crystal; symmetry; case; functional; calculated energy band gap [eV]; experiment
CaMnO3; Pnma; spins alternating (110) planes; mBJ; 2.04; CaMnO3 (Pnma): optical gap 1.55 eV (at room temperature, from the onset of optical conductivity)
SnGeO4; Cmmm, #65; uniaxially strained by +1.2% along [010]; HSE06@PBE; 2.74; -
TiMoN2; P63/mmc; -3% biaxial strain in the (0001) plane, other dimensions held; DFT (PBE); 0.00; -
Al4AsSb3; R3m; -; r2SCAN meta-GGA; 0.84; -
ScGaAl2O6; R3; R3 order with 38% unlike pairs; DFT (PBEsol); 4.60; -
ScAlN2; P3m1, #156; +3.6% uniaxial deformation along [11-20], cell otherwise fixed; HSE06 hybrid DFT; 4.15; -
HfZrVSe6; P3m1, #156; -; PBE+D3(BJ); 0.00; -
GeSiP2; P3m1; at 2 GPa; HSE06 hybrid DFT; 1.24; -
SnSSe; -; 2D form, uniaxial strain of +2.4% parallel to the shortest primitive vector, no Poisson relaxation; optB88-vdW; 0.84; -
Y2InGaS6; P-6m2, #187; -; HSE06@PBE; 1.23; -
CdZnAl4O8; Cm, #8; shear strain of +1.12% between the [010] and [100] directions; PBE+D3(BJ); 2.05; -
Cu3TaTe3Se; R3m; +2.4% biaxial strain in the (10-10) plane, other dimensions held; r2SCAN0; 2.56; -
stishovite (SiO2); P42/mnm; -; HSE06@PBE; 8.15; optical gap 8.75 eV (single crystal, 290 K, optical absorption threshold)
HgZn3S4; P3m1, #156; biaxial ε∥ = -0.75%, (0001) plane; DFT (PBE); 0.78; -
KLiNb2O6; R32; -; HSE06@PBE; 3.72; -
ScGe2SbSe5; P3m1, #156; -; GW (G0W0@PBEsol); 0.88; -
Ba2BiTaO6; C2/m, #12; -; r2SCAN+rVV10; 2.83; Ba2BiTaO6 (R-3): band gap 3.2 eV (film, 40 nm, optical absorption)
Na2La2Si3O10; I4/mmm, #139; -; r2SCAN meta-GGA; 3.38; -
InBNSb; R3m, #160; +1.5% uniaxial deformation along [11-20], cell otherwise fixed; PBE+D4; 0.00; -
CuPt-type PtAg; -; -; SCAN; 0.00; -
3C-SiC; F-43m; +1% biaxial strain in the (111) plane; GW (G0W0@LDA); 2.20; unstrained SiC (3C, F-43m): band gap 2.36 eV (300 K)
MgZnO2; R-3m; -3% uniaxial strain along [0001], other dimensions held; r2SCAN+D3(BJ); 3.61; Mg0.5Zn0.5O (alloy): band gap 4.5 eV (film)
CuNbO3; R-3c, #167; biaxial ε∥ = +1%, (0001) plane; LDA+SOC; 0.32; unstrained CuNbO3 (C2/m): band gap 2.0 eV (approximate value)
CdZnTe2; Pmc21; -; HSE06@PBE; 1.52; -